DFT results

YLaC2I2 (space group Cm), +2.4% biaxial strain parallel to (001) by vdW-DF-cx → volume 27 Å³ per atom
ZrAl2PbO6 (space group R32), at the lattice parameters of BaAl2ZrO6 by r²SCAN → hole mass (harmonic mean over directions) 1.404 m_e
MoSSe, sheet by PBEsol+SOC (remark: doubtful) → electron affinity 3.6 eV
Sn2HfBa3O9 (space group Cmmm) by r²SCAN → density 7.557 g/cm³, mean distance to the nearest neighbour 2.238 Å, lattice constant a 5.854 Å, lattice constant b 17.56 Å, lattice constant c 4.155 Å, mean distance from the Sn site to its 6 nearest neighbours 2.072 Å
Mo4NbTaP6 (space group Cm), -4.5% biaxial strain parallel to (100) by r²SCAN (remark: doubtful: the average over energy may be far from the value at the Fermi level itself, and can even change the other way) → density of states within about 0.4 eV of the Fermi level 0.415 states/eV per atom
ZnCdSe2 (space group R3m), +3% biaxial strain parallel to (0001) by Stillinger-Weber (force field) (remark: without LO-TO splitting) → highest zone-center phonon 306 cm⁻¹
titanium dioxide(B) (space group C2/m), uniaxial strain ∥ [001]: +3.6% by GFN1-xTB (tight binding) → volume 11 Å³ per atom; vs experiment: unstrained TiO2 (P42/mnm): volume 10.41 Å³/atom (diffraction)
tausonite (STO) by GGA-PBEsol → volume 12 Å³ per atom; vs experiment: volume 11.91 Å³/atom (diffraction)
wurtzite GaAs (space group P63mc), +2.4% biaxial strain in the (0001) plane by GGA-PBE → lowest optical phonon at the zone centre (negative if imaginary) 55.15 cm⁻¹
PdNiSi2 (space group P21/m), -1% biaxial strain in the (001) plane by GGA-PBEsol → longest distance from Pd to its first shell of neighbours 2.846 Å, strain normal to the (001) plane 1.242 %
Mg2SnGeO6 (space group R3) by GGA-PBE → lattice constant a 5.180 Å, lattice constant c 13.80 Å, density 5.217 g/cm³, mean distance to the nearest neighbour 1.976 Å, shortest distance from O to its first shell of neighbours 1.902 Å, longest distance from O to its first shell of neighbours 2.180 Å
PdZrS4 (space group P2/m) by rVV10 → shear modulus (Hill average) 20.14 GPa, Young's modulus (Hill average) 51.76 GPa, Poisson's ratio (Hill average) 0.285
lanthanum oxyselenide (space group P-3m1) by PET-OMat-S (machine-learned potential) (remark: without LO-TO splitting) → highest zone-center phonon 376 cm⁻¹
bismuth telluride (space group R-3m) by PET-OMat-S (machine-learned potential) (remark: doubtful: it includes the strain energy of another functional's geometry) → formation energy -0.2 eV per atom; vs experiment: formation enthalpy -18.7 kcal/mol (rhombohedral, 298 K)
aluminum nitride, sheet by GGA-PBEsol → mean in-plane Young's modulus of the sheet 111.5 N/m
Hg2Cd3S2Te3 (space group Cm) by PET-OMat-S (machine-learned potential) (remark: without LO-TO splitting) → highest zone-center phonon 248 cm⁻¹
Al2GaYN4 (space group P3m1) by GW (G₀W₀@PBE) → calculated smallest direct gap 3.298 eV
GeSi3O8 (space group C2/m), -1.6% biaxial strain parallel to (001) by HSE06@PBE → calculated smallest direct gap 6.275 eV
gallium antimonide-I by GGA-PBEsol → volume 29 Å³ per atom
Hg5CdSe6 (space group Pm) by Stillinger-Weber (force field) → shear modulus (Hill average) 20.61 GPa, Young's modulus (Hill average) 54.60 GPa, Poisson's ratio (Hill average) 0.325, longitudinal speed of sound in a polycrystal 3.184 km/s, transverse speed of sound in a polycrystal 1.622 km/s, elastic Debye temperature 178.0 K
LaLuSc2O6 (space group P-3m1) by DFT-LDA → hole mass (harmonic mean over directions) 1.876 m_e
Al2CuPt (space group P2/m), -1.5% biaxial strain parallel to (001) by EAM (force field) (remark: doubtful: it relaxed to a cell whose proportions differ from the given one's by over 8%) → energy relative to the unstrained cell 5.245 meV/atom, mean in-plane stress, positive in tension -3.964 GPa
AlGaY2P4 (space group Cm) by PET-OMat-S (machine-learned potential) → shear modulus (Hill average) 11.40 GPa, Young's modulus (Hill average) 31.44 GPa, Poisson's ratio (Hill average) 0.379, longitudinal speed of sound in a polycrystal 4.268 km/s, transverse speed of sound in a polycrystal 1.887 km/s, elastic Debye temperature 214.5 K
InTi2C (space group P63/mmc), 6 GPa by CHGNet 0.3.0 (machine-learned potential) (remark: without LO-TO splitting) → highest zone-center phonon 500 cm⁻¹